{"formula": "Ag2ScSi2", "sg": "I4/mmm", "xc": "DFT-HSE06", "lowest optical phonon at the zone centre (negative if imaginary) [cm⁻¹]": 79.57}
{"formula": "NTiW", "sg": "P31m", "xc": "DFT-r2SCAN", "resistivity from phonons at 300 K (in the basal plane) [μΩ cm]": 56.10, "resistivity from phonons at 300 K (along c) [μΩ cm]": 27.49, "electron-phonon coupling constant λ": 0.446, "electrons' mean free path at 300 K [nm]": 4.200}
{"formula": "Ti4AlC2S", "sg": "P-6m2", "xc": "PBEsol+DMFT", "largest lasting moment of a d shell in the paramagnet [μB]": 0.011, "largest instantaneous moment of a d shell [μB]": 1.558, "mass enhancement of the quasiparticles": 1.142}
{"formula": "KRbIn2As2O", "sg": "Cm", "case": "+2.25% shear strain between [010] and [100]", "xc": "DFT-r2SCAN", "energy relative to the unstrained cell [meV/atom]": 0.848, "shear stress [GPa]": 0.449}
{"formula": "NbCo2Zn", "sg": "Fm-3m", "xc": "PET-OMat-S (machine-learned potential)", "volume [Å³ per atom]": 13.0}
{"formula": "Ag2AlBTe3Se", "sg": "P1", "xc": "DFT-PBEsol", "mean electron mass [electron masses]": 0.12}
{"formula": "In2GaAlN4", "sg": "P3m1", "xc": "DFT-r2SCAN", "volume [Å³ per atom]": 13.2}
{"formula": "K4Pb2S2SeTe", "sg": "Pm", "xc": "PET-OMAD-S (machine-learned potential)", "volume [Å³ per atom]": 37.0}
{"formula": "RbMg4Sb3", "sg": "P4/mmm", "case": "at 4 GPa", "xc": "DFT (LDA)", "calculated band gap [eV]": 0.48}
{"formula": "PSbSiZn", "sg": "Cc", "xc": "DFT-r2SCAN", "calculated smallest direct gap [eV]": 1.108}
{"formula": "Ge2Ni2Zr", "sg": "I4/mmm", "xc": "DFT-HSE06", "remark": "without LO-TO splitting", "top optical phonon [cm⁻¹]": 303}
{"formula": "FrNaHgS2", "sg": "I-4m2", "xc": "DFT-HSE06", "calculated band gap [eV]": 1.67}
{"formula": "CdTe", "case": "+2% biaxial strain parallel to (111), zero out-of-plane strain", "xc": "CHGNet 0.3.0+D3(BJ) (machine-learned potential)", "energy relative to the unstrained cell [meV/atom]": 5.893, "mean in-plane stress, positive in tension [GPa]": 1.373}
{"formula": "Cu2GeS3", "sg": "Imm2", "xc": "DFT (LDA)", "volume [Å³ per atom]": 17.4}
{"formula": "CdHgMgSe3", "sg": "Cm", "xc": "PBEsol+D3(BJ)", "calculated band gap [eV]": 0.50}
{"formula": "Al4As3Sb", "sg": "Pmm2", "xc": "rSCAN", "calculated band gap [eV]": 1.16}
{"formula": "Ir3Mn", "sg": "P4/mmm", "case": "+2.25% biaxial strain parallel to (110)", "xc": "PBEsol+SOC", "remark": "not the ground state", "density of states within about 0.4 eV of the Fermi level [states/eV per atom]": 1.029, "largest spin moment on one atom [μB]": 2.598, "largest orbital moment on one atom, in size [μB]": 0.118}
{"formula": "N5Ta2Ti3", "sg": "P-6m2", "xc": "DFT-HSE06", "net moment [μB per atom]": 0.30}
{"formula": "cubic ReO3", "sg": "Pm-3m", "case": "+1.5% uniaxial strain along [111]", "xc": "r2SCAN+D3(BJ)-ATM", "volume [Å³ per atom]": 13.2, "experimental value": "unstrained ReO3 (Pm-3m): volume = 13.02 Å³/atom (diffraction)"}
{"formula": "MnGa", "sg": "Pm-3m", "xc": "HISS", "remark": "doubtful", "volume [Å³ per atom]": 17.0}
{"formula": "AgBS2", "sg": "I-42d", "xc": "DFT-HSE06", "calculated band gap [eV]": 3.04}
{"formula": "CsRb3As4H4", "sg": "P1", "xc": "DFT-PBEsol", "remark": "doubtful: it relaxed to a cell whose proportions differ from the given one's by over 8%", "longitudinal speed of sound in a polycrystal [km/s]": 2.423, "transverse speed of sound in a polycrystal [km/s]": 1.371, "elastic Debye temperature [K]": 154.2}
{"formula": "Al3CoPt2", "sg": "P4/mmm", "xc": "PET-OMAD-S (machine-learned potential)", "volume [Å³ per atom]": 13.3}
{"formula": "GaNbPt", "sg": "F-43m", "xc": "TASK", "mean electron mass [electron masses]": 0.16}